Formula  Symmetry  Case  Theory  Remark  Result  lab value
O<sub>3</sub>Tl<sub>2</sub>V  Pm  temperature: 300  Boltzmann equation in PET-OMat, on a structure that the potential relaxed and DFT didn't  without scattering by spins  lattice thermal conductivity along b at 300 K by the Boltzmann equation in a learned potential 1.17 W/(m K); lattice thermal conductivity along c at 300 K by the Boltzmann equation in a learned potential 0.67 W/(m K)  -
calcium peroxide  P-6m2  -  r2SCAN  -  volume 14 Å³/atom  -
Ca2Ga3Si3O12F  P21/m  -  G0W0 from r²SCAN (with r²SCAN's spin-orbit coupling added)  -  computed least direct gap by G0W0 with spin-orbit coupling 6.96 eV; computed excess of the least direct gap over the band gap by G0W0 with spin-orbit coupling 0.03 eV  -
calcium metaborate  P6<sub>3</sub>  -  LDA  -  volume 9 Å³/atom  CaB2O4 (Pccn): volume 10.35 Å³/atom (diffraction)
GaPd<sub>8</sub>Pt<sub>2</sub>  C2/m  (51-1) facet  r2SCAN  -  surface energy 1.5 J/m2  -
10H-silicon carbide  P3m1  -  r2SCAN  -  energy of formation -0.3 eV/atom  SiC (cubic, beta, F-43m): formation enthalpy -65.3 kJ/mol, or -0.338 eV/atom (298.15 K)
cinnabar CdTe  P3121  -  HSE06+D3  -  computed least direct gap 1.23 eV; density 6.72 g/cm³; energy above competing phases 57 meV/atom  CdTe (cubic, F-43m): density 5.85 g/cm³; CdTe (zinc blende, F-43m): band gap 1.5 eV
rock-salt yttrium monotelluride  -  -  PBEsol  -  volume 28 Å³/atom  volume 28.30 Å³/atom (diffraction)
TlHf2P3O12  R-3c  temperature: 300  Boltzmann equation in PET-MAD, on a structure that the potential relaxed and DFT didn't  -  mean lattice thermal conductivity at 300 K by the Boltzmann equation in a learned potential 0.98 W/(m K); lattice thermal conductivity in its best direction at 300 K by the Boltzmann equation in a learned potential 1.02 W/(m K); lattice thermal conductivity in its worst direction at 300 K by the Boltzmann equation in a learned potential 0.96 W/(m K); ratio of the best direction's lattice thermal conductivity to the worst's at 300 K by the Boltzmann equation in a learned potential 1.06; mean lattice thermal conductivity with one isotope of each element at 300 K by the Boltzmann equation in a learned potential 0.98 W/(m K); mean width of the phonons, as a share of their frequency, at 300 K by the Boltzmann equation in a learned potential 7.08 %  -
BaAg₂GeTe₄  I222  -  r²SCAN's bands fitted to HSE06's (with spin-orbit coupling)  -  band gap of the bands used, in HSE06 with spin-orbit coupling, negative for an overlap 0.10 eV  -
Mg3N2  Ia-3  wavelength: 589  HSE06  -  refractive index at 589 nm on HSE06's bands 2.20; birefringence at 589 nm on HSE06's bands 0.000  -
erbium chloride  C2/m  -  r²SCAN+rVV10  -  volume 29 Å³/atom  -
NO<sub>2</sub>SrW  Pmma  -  r2SCAN  -  contrast of the reflectance between polarisations at 633 nm 42 points; mean ε2 of the transitions between bands from 800 to 2500 nm 1.2; mean absorption of a small sphere in water from 700 to 1350 nm 16.7 μm² per μm³; mean absorption of a small sphere in water from 400 to 700 nm 24.8 μm² per μm³  -
B<sub>2</sub>Hf<sub>2</sub>N  P6<sub>3</sub>/mmc  -  r2SCAN  -  bulk modulus 264 GPa  -
NaSe<sub>2</sub>Zr  I4<sub>1</sub>/amd  -  r2SCAN  -  width of the hyperbolic range of photon energy 0.24 eV; chroma C* 9; lightness L* 50; redness a* 1; yellowness b* -9; least plasma energy over polarisations 1.74 eV  -
Li<sub>4</sub>P<sub>2</sub>SZn<sub>2</sub>  P-3m1  -  r²SCAN+D4  -  computed band gap 1.8 eV  -
AsK<sub>2</sub>Te<sub>3</sub>Tl  P2<sub>1</sub>3  -  r²SCAN+rVV10  -  net moment 0.0 μB/atom  -
BiCoTh  F-43m  temperature: 300  Boltzmann equation in PET-MAD, on a structure that the potential relaxed and DFT didn't  -  share of the lattice thermal conductivity that is tunnelling between modes at 300 K by the Boltzmann equation in a learned potential 4.00 %; share of the heat-carrying phonons' scattering that is by four-phonon collisions at 300 K by the Boltzmann equation in a learned potential 12.0 %; free path beyond which half of the heat is carried at 300 K by the Boltzmann equation in a learned potential 13.9 nm; lattice thermal conductivity along a at 300 K by the Boltzmann equation in a learned potential 6.98 W/(m K); lattice thermal conductivity along b at 300 K by the Boltzmann equation in a learned potential 6.98 W/(m K); lattice thermal conductivity along c at 300 K by the Boltzmann equation in a learned potential 6.98 W/(m K)  -
Al<sub>3</sub>C<sub>7</sub>Hf<sub>4</sub>Zr  P3m1  spin-orbit: if heavy  Ziman's formula (on r²SCAN's electron-phonon coupling, with PBEsol's spin-orbit correction)  -  rise of the phonon-limited resistivity with temperature at 300 K in r2SCAN, with any correction for spin-orbit coupling 0.475 % per K  -
Be<sub>4</sub>MgSe<sub>4</sub>Te  I-4  (130) facet  r²SCAN+rVV10  -  surface energy 0.8 J/m2  -
tin telluride  P6<sub>3</sub>mc  -  r²SCAN+rVV10  -  density 5.09 g/cm³; energy above competing phases 196 meV/atom; cohesive energy 3.04 eV/atom  SnTe (Fm-3m): density 6.478 g/cm³, cohesive energy 568 kJ/mol (heats of formation)
maricite sodium iron phosphate  -  -  r²SCAN+U  -  density 3.72 g/cm³; energy above competing phases -38 meV/atom  density 3.66 g/cm³ (maricite)
CrPd<sub>2</sub>  Immm  double counting: fixed, bands: r2scan, kelvin: 600  r²SCAN+DMFT at 600 K with a fixed double counting  -  resistivity's change with a tenth of the assumed scattering rate 25 %; paramagnet's power factor at 600 K by DMFT 19.8 μW/(cm K²); paramagnet's electronic thermal conductivity at 600 K by DMFT 24.3 W/(m K)  -
Ca<sub>3</sub>Nb<sub>4</sub>O<sub>12</sub>Ta<sub>2</sub>  Pmm2  -  r2SCAN  -  volume 13 Å³/atom  -
ordered CdSb<sub>0.5</sub>As<sub>0.5</sub>  P2<sub>1</sub>2<sub>1</sub>2<sub>1</sub>  -  HSE06  -  computed least direct gap 0.65 eV  -
sodium cuprate(III)  Pnnm  temperature: 300  Boltzmann equation in PET-MAD, on a structure that the potential relaxed and DFT didn't  -  share of the lattice thermal conductivity that is tunnelling between modes at 300 K by the Boltzmann equation in a learned potential 2.24 %; share of the heat-carrying phonons' scattering that is by four-phonon collisions at 300 K by the Boltzmann equation in a learned potential 8.9 %; free path beyond which half of the heat is carried at 300 K by the Boltzmann equation in a learned potential 15.6 nm; lattice thermal conductivity along a at 300 K by the Boltzmann equation in a learned potential 4.23 W/(m K); lattice thermal conductivity along b at 300 K by the Boltzmann equation in a learned potential 5.16 W/(m K); lattice thermal conductivity along c at 300 K by the Boltzmann equation in a learned potential 30.05 W/(m K)  -
PbSnTe<sub>2</sub>  R-3m  -  r²SCAN+rVV10  -  lattice thermal conductivity along a at 300 K by the Boltzmann equation in r2SCAN 1.15 W/(m K); lattice thermal conductivity along b at 300 K by the Boltzmann equation in r2SCAN 1.15 W/(m K); lattice thermal conductivity along c at 300 K by the Boltzmann equation in r2SCAN 1.11 W/(m K); free path beyond which half of the heat is carried at 300 K by the Boltzmann equation in r2SCAN 3.0 nm; mean lattice thermal conductivity with one isotope of each element at 300 K by the Boltzmann equation in r2SCAN 1.14 W/(m K); share of the heat-carrying phonons' scattering that is by four-phonon collisions at 300 K by the Boltzmann equation in r2SCAN 19.0 %  Pb0.5Sn0.5Te (alloy, Fm-3m): thermal conductivity 0.77 W/(m K) (295 K, less the electrons' part)
Hg3Re8Se16  P-1  -  r²SCAN+rVV10  -  density 9.08 g/cm³; energy above competing phases 26 meV/atom; cohesive energy 4.43 eV/atom  -
AsBiCdCs<sub>2</sub>Sr  Pmc2<sub>1</sub>  -  r²SCAN+rVV10  -  energy of formation -0.7 eV/atom  -
Ta3Ru  Fm-3m  -  r2SCAN  -  density 16.09 g/cm³; energy above competing phases 75 meV/atom; cohesive energy 7.78 eV/atom; states at Fermi level 0.51 per eV per atom  -
AgCuO<sub>2</sub>  I4<sub>1</sub>/a  -  r²SCAN+U  -  bulk modulus 109 GPa  AgCuO2 (C2/m): bulk modulus 118.2 GPa (high-pressure X-ray powder diffraction to 36 GPa)
Ga4HfSn2GeO14  P1  -  r²SCAN with the gap of HSE06, with independent particles  -  highest principal long-wave refractive index 1.98; energy of the single oscillator that stands for its dispersion 10.4 eV  -